With SevenNet-0 (machine-learned potential), we obtain for MgCdZnS3 (R3m) (-2% axial strain in the [11-20] direction) a mean atomic volume of 23.0 Å³/atom.
With PET-OMat-S (machine-learned potential), we obtain for SrPb2Bi (P4/mmm) ((110) biaxial strain, ε = -1.6%) a mean atomic volume of 32.2 Å³/atom.
Calculations on InGa3Te2S2 (P3m1) with HSE06+D3(BJ) yield a mean atomic volume of 25.6 Å³/atom.
Calculations on Mg2CdHgZn2Te6 (P2) (-1.2% biaxial strain in the (001) plane) with HSE06 yield a mean atomic volume of 28.7 Å³/atom.
With r2SCAN, we obtain for hexagonal Co3N (+0.75% axial strain in the [0001] direction) a mean atomic volume of 9.5 Å³/atom.
Calculations on GdSnO (P4/nmm) with HSE06 yield a mean atomic volume of 20.9 Å³/atom.
Calculations on NbRh7 (Fm-3m) with PBEsol yield a mean atomic volume of 13.9 Å³/atom.
Calculations on BaPtAs2 (P2/m) with optB88-vdW yield a mean atomic volume of 25.6 Å³/atom.
Calculations on InSbTeO6 (P312) with HSE06 yield a mean atomic volume of 16.7 Å³/atom.
Calculations on Nb3Au (Pm-3n) (+0.5% biaxial strain in the (110) plane) with r2SCAN yield a mean atomic volume of 17.8 Å³/atom. As measured, unstrained Nb3Au (Pm-3n) has a volume of 17.66 Å³/atom (diffraction).
Calculations on InGa5BN7 (R3m) with HSE06 yield a mean atomic volume of 11.1 Å³/atom.
With HSE06, we obtain for ZrNbMo2Ge2 (P4mm) a mean atomic volume of 16.7 Å³/atom.
Calculations on Th2NPO (P3m1) with PBEsol yield a mean atomic volume of 18.8 Å³/atom.
With PBEsol, we obtain for rutile-type SiO2 a mean atomic volume of 7.9 Å³/atom. Experimentally, it has a volume of 7.77 Å³/atom (300 K, diffraction).
Calculations on NiAs-type BaO (P63/mmc) (-1.2% uniaxial strain along [1-100]) with B3LYP yield a mean atomic volume of 21.2 Å³/atom.
Calculations on Nb3Ir (Pm-3n) with r²SCAN+SOC yield a mean atomic volume of 17.1 Å³/atom. Experiment gives it a volume of 16.92 Å³/atom (diffraction).